Formula, Symmetry, System, Method, Remark, Cell volume per atom [Å^3/atom], measured
BiSeO, I4/mmm, -, BEEF-vdW, -, 21.6, -
ZnHg2SSe2, Cm, -, LDA, -, 24.8, -
BiSbTe, C2/m, at a pressure of 1 GPa, HSE06+D3(BJ), -, 30.9, -
Mg6NiPtPd4, I4/mmm, -, BEEF-vdW, -, 16.1, -
cubic perovskite potassium tantalum oxide, -, -, BLYP, -, 13.4, "volume 12.69 Å³/atom (298 K, diffraction)"
Sn2HfS6, P-3m1, -, HSE06+D3(BJ), -, 21.6, -
scandium monoselenide (ScSe), P-6m2, -, GGA-PBEsol, -, 19.9, ScSe (Fm-3m): volume 20.09 Å³/atom (diffraction)
O, P42/mnm, -, rVV10, doubtful: two programs disagree under rVV10, 16.7, -
IrIn6, P4/mmm, +1.5% biaxial strain in the (110) plane, PET-MAD-S 1.6 (machine-learned potential), -, 24.1, -
GaSbSSe3, P1, -, PET-OMAD-S (machine-learned potential), -, 27.2, -
Ca6Se4S, C2, -, MACE-MPA-0+D3(BJ) (machine-learned potential), -, 26.5, -
In3GaTeS3, Pm, +0.5% biaxial strain in the (001) plane, GGA-PBEsol, -, 24.6, -
SnAg2CaTe4, I-42m, -, SevenNet-l3i5 (machine-learned potential), -, 36.5, -
TaCuSi2, P4/nmm, -, r2SCAN+SOC, -, 13.9, -
PbBeN2, I-42d, -, r²SCAN, -, 11.9, -
ordered Hf0.75Zr0.25O2, P1, -, BEEF-vdW, -, 11.8, -
YHBrI, P6_3mc, at a pressure of 1 GPa, SCAN+rVV10, -, 23.5, -
CoCu2Ru2, Immm, -, PET-OMat-S (machine-learned potential), -, 12.5, -
NbCoSi, F-43m, +4.5% uniaxial strain along [111], LDA, -, 14.4, -
Al2NiCo2Mo, I4mm, -, SevenNet-l3i5 (machine-learned potential), -, 12.4, -
Ti4SiC3, Pm-3m, -, GGA-PBEsol, -, 11.4, -
AlAu, P-6m2, -, LAK, -, 19.2, -
Zr4AuAg, P4/mmm, -, rMS-RPBEl, -, 21.2, -
ordered YP0.75Sb0.25, Cmmm, -, PET-OMat-S (machine-learned potential), -, 24.5, -
MgZnO2, Pmn21, -, TPSS, -, 12.6, -
calcium titanium oxide (CaTiO3), R3c, -, optB88-vdW, -, 11.5, CaTiO3 (Pnma): volume 11.17 Å³/atom (diffraction)
Ga4PN3, R3m, -, GGA-PBEsol, -, 13.3, -
TaFeCoSi, F-43m, -, PET-OMat-S (machine-learned potential), -, 12.6, -
MgNaCsSe2, I-4m2, -, r2SCAN+rVV10, -, 29.8, -
Si3C, P3m1, at a pressure of 20 GPa, GFN1-xTB (tight binding), -, 12.9, -
Au4Ca2Ba2As3P, Cm, -, GGA-PBEsol, -, 23.6, -
Ca2AlSbO6, C2/m, -, HSE06, -, 11.0, -